First-principles data

Calculations on Al20 La1 Ti2 (Fd-3m, no. 227) with rev-vdW-DF2 yield an E<sub>form</sub> of -0.26 eV atom⁻¹.
Calculations on C15 CePt<sub>2</sub> with HSEsol yield an E<sub>form</sub> of -1.24 eV atom⁻¹.
Calculations on Fe2 O9 Se3 (P6<sub>3</sub>/m, no. 176) with PBE+D3 (remark: D3 may have made this false) yield an E<sub>form</sub> of -0.95 eV atom⁻¹. In experiments on Fe2 O9 Se3 (phase not stated), the formation enthalpy is -1706.2 kJ/mol (298 K).
Calculations on Ba1 F3 Li1 (Pm-3m, no. 221) with DFT (LDA) yield an E<sub>form</sub> of -3.77 eV atom⁻¹.
Calculations on Au1 Cd1 Cs1 S2 (Cmme, no. 67) with optB86b-vdW yield an E<sub>form</sub> of -0.78 eV atom⁻¹.
With rev-vdW-DF2, we obtain for gamma-Si3N4 (Fd-3m) an E<sub>form</sub> of -1.09 eV atom⁻¹. Experiment gives Si3N4 (Fd-3m) a formation enthalpy of -776 kJ/mol (powder, oxide melt drop solution calorimetry).
Calculations on Ag2 Rb1 S4 Sb1 (P3<sub>2</sub>21, no. 154) with DFT-PBE yield an E<sub>form</sub> of -0.40 eV atom⁻¹.
With DFT-PBE, we obtain for D019 Mn<sub>3</sub>Ge an E<sub>form</sub> of -0.08 eV atom⁻¹.
Calculations on sillenite-type Bi<sub>12</sub>GeO<sub>20</sub> with hybrid DFT (HSE06) yield an E<sub>form</sub> of -1.19 eV atom⁻¹.
With DFT-PBE, we obtain for wakefieldite (YVO<sub>4</sub>) an E<sub>form</sub> of -3.05 eV atom⁻¹.
With vdW-DF-cx, we obtain for Fe1 Ge3 K2 Se8 (P2<sub>1</sub>, no. 4) an E<sub>form</sub> of -0.50 eV atom⁻¹.
Calculations on Cu1 In3 K2 Se6 (C2/c, no. 15) with r2SCAN+rVV10 yield an E<sub>form</sub> of -0.91 eV atom⁻¹.